First-principles data

crystal, symmetry, system, method, remark, result, lab value
cubic Mo3Mg, Pm-3n, at the lattice parameters of Mo3Zn, HSE06, -, density of states N(E) averaged over approximately EF ± 0.2 eV 0.666 states/eV per atom; Hill-averaged shear modulus GH 90.44 GPa; modulus of elasticity (Hill average) 242.3 GPa; elastic stiffness constant C11 452.3 GPa; elastic stiffness constant C12 151.7 GPa; elastic stiffness constant C44 63.56 GPa, -
hexagonal GdCu2Al3, P6/mmm, -, r²SCAN+SOC, -, density of states N(E) averaged over approximately EF ± 0.2 eV 0.244 states/eV per atom; maximum spin magnetic moment on a single atom 6.820 μB; maximum absolute m_orb over all atomic sites 0.007 μB, -
tetragonal Bi2RuFeO6, P4/mmm, 20 GPa, PBEsol+SOC, -, density of states N(E) averaged over approximately EF ± 0.2 eV 0.588 states/eV per atom; maximum spin magnetic moment on a single atom 3.005 μB; maximum absolute m_orb over all atomic sites 0.070 μB, -
monoclinic Ta2Mo5, C2/m, -, r²SCAN-L, -, density of states N(E) averaged over approximately EF ± 0.2 eV 0.495 states/eV per atom, -
hexagonal Mn3Co, P63/mmc, 2 GPa, EV93, -, density of states N(E) averaged over approximately EF ± 0.2 eV 1.141 states/eV per atom, -
tetragonal FeCo5Zn2, I4/mmm, -, MS-PBEl, -, density of states N(E) averaged over approximately EF ± 0.2 eV 0.429 states/eV per atom; degree of spin polarisation around EF -24.15 %; maximum spin magnetic moment on a single atom 2.755 μB, -
orthorhombic Fe5PtPd4, Cmmm, -, LDA, -, density of states N(E) averaged over approximately EF ± 0.2 eV 0.658 states/eV per atom; degree of spin polarisation around EF -54.73 %; maximum spin magnetic moment on a single atom 2.912 μB, -
Hf4Ti2SiGe3, Amm2, -1.2% uniaxial strain along [100], LDA, -, density of states N(E) averaged over approximately EF ± 0.2 eV 0.879 states/eV per atom, -
tetragonal CoPt3, I4/mmm, -, MS-PBEl, -, density of states N(E) averaged over approximately EF ± 0.2 eV 1.109 states/eV per atom; average Fermi velocity 2.900 10⁵ m/s; degree of spin polarisation around EF 0.00 %; maximum spin magnetic moment on a single atom 2.095 μB, "CoPt3 (Pm-3m): ordered moment 1.64 μB (for Co, polarized neutron diffraction)"
tetragonal La2Ir3CdSi4, P-4m2, 1.5 GPa, r2SCAN, -, density of states N(E) averaged over approximately EF ± 0.2 eV 0.543 states/eV per atom, -
trigonal Ru2Mn, P-3m1, at the lattice parameters of Fe2Mn, TM, -, density of states N(E) averaged over approximately EF ± 0.2 eV 1.235 states/eV per atom; average Fermi velocity 3.545 10⁵ m/s; degree of spin polarisation around EF 32.79 %; maximum spin magnetic moment on a single atom 1.660 μB, -
cubic Sb, Im-3m, -, LDA, -, density of states N(E) averaged over approximately EF ± 0.2 eV 0.599 states/eV per atom; average Fermi velocity 14.57 10⁵ m/s, -
UAu2, Cmcm, -, PBEsol+SOC, -, density of states N(E) averaged over approximately EF ± 0.2 eV 2.381 states/eV per atom; maximum spin magnetic moment on a single atom 1.864 μB; maximum absolute m_orb over all atomic sites 2.868 μB, "UAu2 (P6/mmm): ordered moment 1 μB (for U, 2 K, magnetometry and neutron diffraction)"
monoclinic RuAg3Cu4, P2/m, -, r2SCAN, -, density of states N(E) averaged over approximately EF ± 0.2 eV 0.396 states/eV per atom, -
cubic FeRh2Ge, Fm-3m, at the lattice parameters of FeCo2Ge, EV93, -, density of states N(E) averaged over approximately EF ± 0.2 eV 1.090 states/eV per atom; average Fermi velocity 2.192 10⁵ m/s; degree of spin polarisation around EF -80.87 %; maximum spin magnetic moment on a single atom 2.822 μB, -
tetragonal Mn2Co5Pt, P4mm, -, MS-PBEl, -, density of states N(E) averaged over approximately EF ± 0.2 eV 0.818 states/eV per atom; degree of spin polarisation around EF -50.00 %; maximum spin magnetic moment on a single atom 3.575 μB, -
orthorhombic FePtNi3, Imm2, at the lattice parameters of FeCoNi3, r2SCAN, -, density of states N(E) averaged over approximately EF ± 0.2 eV 0.761 states/eV per atom; degree of spin polarisation around EF -61.70 %; maximum spin magnetic moment on a single atom 3.006 μB, -
tetragonal Y2InGa2P5, I4mm, -, r2SCAN, -, density of states N(E) averaged over approximately EF ± 0.2 eV 0.309 states/eV per atom, -
orthorhombic NbMnCoPt, Pmmm, -, LDA, -, density of states N(E) averaged over approximately EF ± 0.2 eV 0.740 states/eV per atom; average Fermi velocity 3.864 10⁵ m/s; degree of spin polarisation around EF -0.43 %; Hill-averaged shear modulus GH 149.2 GPa; modulus of elasticity (Hill average) 377.0 GPa; maximum spin magnetic moment on a single atom 1.498 μB, -
tetragonal YNiSi, I41md, -, HISS, -, density of states N(E) averaged over approximately EF ± 0.2 eV 0.455 states/eV per atom, -
Mn2CoSi3, Cmmm, -, PBEsol+SOC, not the ground state, density of states N(E) averaged over approximately EF ± 0.2 eV 0.742 states/eV per atom; maximum spin magnetic moment on a single atom 1.644 μB; maximum absolute m_orb over all atomic sites 0.044 μB, -
orthorhombic V6CrRu, Cmmm, -, HSE06, -, density of states N(E) averaged over approximately EF ± 0.2 eV 0.688 states/eV per atom, -
tetragonal Lu2IrCo, P4/mmm, -, BLYP, -, density of states N(E) averaged over approximately EF ± 0.2 eV 0.408 states/eV per atom; average Fermi velocity 5.449 10⁵ m/s; degree of spin polarisation around EF 21.24 %; maximum spin magnetic moment on a single atom 0.561 μB, -
CaRhCl6, R-3, -, r2SCAN, -, density of states N(E) averaged over approximately EF ± 0.2 eV 0.808 states/eV per atom, -